Q: What does evGW0@PBEsol give for carbon dioxide in P42/mnm, No. 136 (at 2 GPa)?
A: The computed min. direct gap is 11.45 eV.

Task: estimate the revPBE0 result for Ag2ZnSiSTe3 in Cm, No. 8.
Answer: computed min. direct gap 1.761 eV

Q: What does MS-PBEl give for C5H9NO6S in P-1 (+3% uniaxial strain along [001])?
A: The computed min. direct gap is 3.797 eV.

Task: estimate the HSE06 result for HfGeO4 in C2/m.
Answer: computed min. direct gap 5.698 eV and median photon energy of the optical transitions 11.52 eV

Task: estimate the r2SCAN+D3(BJ) result for C20H18 in C2 (at 4.5 GPa).
Answer: computed min. direct gap 3.204 eV

Q: What does HSE06 give for Sn3Ge3Cl16 in P1, No. 1 (uniaxially strained by +1.5% along [100])?
A: The computed min. direct gap is 2.460 eV and the directional harmonic mean hole mass ⟨1/m_h*⟩⁻¹ is 1.115 m_e.

Task: estimate the r2SCAN+rVV10 result for C12Br8N4S2 in C2/m, No. 12 (using the C12Cl8N4S2 cell parameters) (remark: doubtful: the gap is so narrow that the bands may be crossed or inverted).
Answer: computed min. direct gap 0.044 eV

Q: What does GW (G0W0@HSE06) give for La4Ti3O12 in R-3, No. 148 ((0001) plane strained biaxially by -0.8%)?
A: The computed min. direct gap is 5.100 eV.
As measured, unstrained La4Ti3O12 (R-3) has a band gap of 3.95 eV (powder, diffuse reflectance onset).

Q: What does PBEsol+SOC give for rock-salt rubidium fluoride (uniaxially strained by -1% along [110])?
A: The computed min. direct gap is 5.728 eV.
In the lab, unstrained RbF (NaCl structure, Fm-3m) shows a band gap of 10.35 eV.

Task: estimate the r2SCAN result for Cs2NaNF6 in Fm-3m, No. 225 (at 9 GPa).
Answer: computed min. direct gap 3.339 eV

Q: What does HSE06+D3(BJ) give for C18H16N4O2 in P-1 (at 4 GPa)?
A: The computed min. direct gap is 2.371 eV.

Task: estimate the HSE06+D3 result for AgH4WNO4 in I-4.
Answer: computed min. direct gap 4.825 eV and median photon energy of the optical transitions 10.52 eV

Task: estimate the evGW0@r2SCAN result for Bi3SbSe2Te4 in Pm (+2% biaxial strain in the (010) plane).
Answer: computed min. direct gap 0.703 eV

Q: What does B1WC give for Ga4B2N4AsP in Cm, No. 8?
A: The computed min. direct gap is 2.010 eV.

Task: estimate the HSE06+D3(BJ) result for Pd3Nb2S8 in P-3m1, No. 164.
Answer: computed min. direct gap 2.342 eV

Task: estimate the DD-PBE0 result for KMgCuSe2 in P2/c, No. 13 (using the KMgCuS2 cell parameters).
Answer: computed min. direct gap 3.308 eV

Q: What does M06-SX give for C8H10P2 in P21/c, No. 14 (at 4 GPa)?
A: The computed min. direct gap is 4.346 eV.

Q: What does WC give for KIrTe2 in P-3m1?
A: The computed min. direct gap is 1.033 eV.

Q: What does GW (G0W0@r2SCAN) give for C10H10O4Te2 in P-1, No. 2?
A: The computed min. direct gap is 5.073 eV.

Q: What does evGW0@r2SCAN give for InAlPAs in Cm?
A: The computed min. direct gap is 2.039 eV.

Q: What does rSCAN give for RbCaSbI6 in P312?
A: The computed min. direct gap is 2.867 eV.

Task: estimate the HSEsol result for IrSbTe in P21/c, No. 14.
Answer: computed min. direct gap 0.998 eV

Q: What does TASK give for Rb2Li2ZrSe4 in C222, No. 21?
A: The computed min. direct gap is 3.425 eV.

Task: estimate the HISS result for La2WO6 in Pmn21, No. 31 ((001) plane strained biaxially by -0.75%).
Answer: computed min. direct gap 5.096 eV and directional harmonic mean hole mass ⟨1/m_h*⟩⁻¹ 2.474 m_e

Q: What does PBEsol give for Cd3MgZn2Se5Te in Cm, No. 8 ([100], [010] shear strain component = +1.5%)?
A: The computed min. direct gap is 0.849 eV.

Task: estimate the HSE06 result for SrTiN2O8 in C2/c, No. 15 ((100) plane strained biaxially by -1.2%).
Answer: computed min. direct gap 3.793 eV

Task: estimate the HSE06+D3(BJ) result for Ti2S2TeSe in Pmc21, No. 26 (using the Sn2S2TeSe cell parameters).
Answer: computed min. direct gap 0.765 eV

Q: What does HSE06+D3 give for α-tungsten(VI) chloride (at 1.5 GPa)?
A: The computed min. direct gap is 2.628 eV.

Q: What does PBEsol give for Y3Si5N9O in Pbcm, No. 57?
A: The computed min. direct gap is 3.021 eV.

Q: What does HSE03 give for C10H7F2N3O in P-1, No. 2 (at 1.5 GPa)?
A: The computed min. direct gap is 3.955 eV.

Task: estimate the PBEsol result for GaAlN2 in Cm, No. 8 (under biaxial strain of +1.5% in the (100) plane, other dimensions fixed).
Answer: computed min. direct gap 2.641 eV

Task: estimate the HSE06+D3(BJ) result for C8H32N4O16P4 in I-4, No. 82 (at 2 GPa).
Answer: computed min. direct gap 7.663 eV